DFT results

r2SCAN run on Rb2TiBr2Cl4 (#139) finished: direction-averaged optical dielectric constant = 3.301, orientationally averaged refractive index in the long-wavelength limit = 1.817, birefringence (n_e − n_o) = 0.078
PBEsol run on zinc-blende gallium antimonide (#216) finished: maximum zone-centre phonon frequency ω_max of the modelled cell = 218.1 cm-1
r²SCAN+rVV10+SOC run on LiTlCl2 (#63) finished: reciprocal of the direction-averaged inverse hole effective mass = 1.098 mₑ
PBEsol run on AlB3Sb4 (#8) finished: E_f = 0.38 eV atom⁻¹
LDA run on InGa3Te2S2 (#156), at 3 GPa finished: V/N = 23.7 Å³ per atom
r²SCAN+rVV10 run on Sc6TaNbO2 (#225) finished: DOS near E_F (about ±0.4 eV) = 1.067 states/eV per atom
r2SCAN run on MgCdZn3S5 (#160) (remark: without LO-TO splitting) finished: highest Γ-point phonon frequency = 398 cm-1
HSE06 run on Ag4Cl3Br (#121), -1.5% uniaxial strain along [001] finished: computed band-gap energy = 2.62 eV
PBEsol run on La2B3C (#44) finished: unit cell dimension a = 3.129 Å, b = 8.819 Å, c lattice constant = 5.409 Å, ρ_calc = 7.172 g/cc, average nearest-neighbor distance = 2.115 Å
rVV10 run on rhombohedral arsenic tritelluride, -1.5% uniaxial strain along [0001] finished: minimum optical phonon frequency ω_min at the Γ point (imaginary modes negative) = -50.53 cm-1
r2SCAN run on Zr2Ag3 (#129) finished: computed band-gap energy = 0.00 eV
PET-OMAD-S (machine-learned potential) run on InAlPAs (#160) finished: E_f = -0.33 eV atom⁻¹
TM run on Si4Ge3Sn (#156) finished: DOS near E_F (about ±0.2 eV) = 0.096 states/eV per atom
r2SCAN run on BaCo2F6 (#162) finished: magnetic moment per atom = 0.67 μB/atom
r²SCAN+rVV10 run on magnesium orthosilicate (Mg2SiO4) (#122) (remark: doubtful: it includes the strain energy of another functional's geometry) finished: total energy with respect to the Fd-3m structure = 27.28 meV per atom
PBE0 run on tetragonal zircon BVO, -0.8% uniaxial strain along [100] (remark: without LO-TO splitting) finished: highest Γ-point phonon frequency = 910 cm-1 [experiment: unstrained BiVO4 (I41/amd): highest zone-centre phonon 858 cm⁻¹ (Raman)]
HSE06 run on AuLi (I41/amd) finished: V/N = 15.6 Å³ per atom
SCAN run on BaAsO3 (Fm-3m) (remark: doubtful) finished: reciprocal of the direction-averaged inverse hole effective mass = 0.629 mₑ
HSE06 run on CaCuAl (#187) (remark: doubtful: it includes the strain energy of another functional's geometry) finished: E_f = -0.17 eV atom⁻¹
HSE06 run on stannite-type silver zinc tin sulfide, -1% biaxial strain in the (110) plane finished: strain perpendicular to the (110) plane = 0.893 %
r2SCAN run on L12 PtCu3 (remark: without LO-TO splitting) finished: highest Γ-point phonon frequency = 234 cm-1
r2SCAN run on sphalerite (zinc sulphide), -1% uniaxial strain along [001] finished: computed band-gap energy = 2.70 eV [experiment: unstrained ZnS (β, zincblende, F-43m): band gap 3.84 eV]
MACE-MPA-0 (machine-learned potential) run on InScB2Sb4 (#121) (remark: doubtful: it relaxed to a cell whose proportions differ from the given one's by over 8%) finished: minimum optical phonon frequency ω_min at the Γ point (imaginary modes negative) = 51.44 cm-1
PBEsol run on RbNaLi2Te2 (#99) finished: V/N = 29.3 Å³ per atom
PBEsol run on CaIn2S4 (Fd-3m) finished: V/N = 24.4 Å³ per atom [experiment: volume 22.33 Å³/atom (diffraction)]
rev-vdW-DF2 run on AgGaSe2 (P-4m2) finished: V/N = 25.6 Å³ per atom [experiment: AgGaSe2 (I-42d): volume 24.26 Å³/atom (diffraction)]
PBEsol run on CaAg2S2 (#164) (remark: without LO-TO splitting) finished: highest Γ-point phonon frequency = 259 cm-1
PET-OMAD-S (machine-learned potential) run on TiWGeSi3 (#99) finished: Hill-averaged shear modulus G_H = 111.2 GPa, Young's modulus (Voigt–Reuss–Hill average) = 271.8 GPa, single-crystal elastic constant C11 = 242.8 GPa, single-crystal elastic constant C12 = 140.8 GPa, single-crystal elastic constant C13 = 96.29 GPa, single-crystal elastic constant C33 = 317.6 GPa
MACE-MPA-0 (machine-learned potential) run on Cd2Zn2Se3Te (C2) finished: E_f = -0.62 eV atom⁻¹
vdW-DF2 run on Al3NPAs (#156), -1% uniaxial strain along [1-100] finished: V/N = 18.8 Å³ per atom
MVS run on Ca2AlF8 (C2/m), +3% shear strain between [100] and [010] finished: DOS near E_F (about ±0.4 eV) = 1.073 states/eV per atom
r2SCAN run on MgZnSe2 (Cm) finished: reciprocal of the direction-averaged inverse hole effective mass = 0.420 mₑ, maximum zone-centre phonon frequency ω_max of the modelled cell = 303.9 cm-1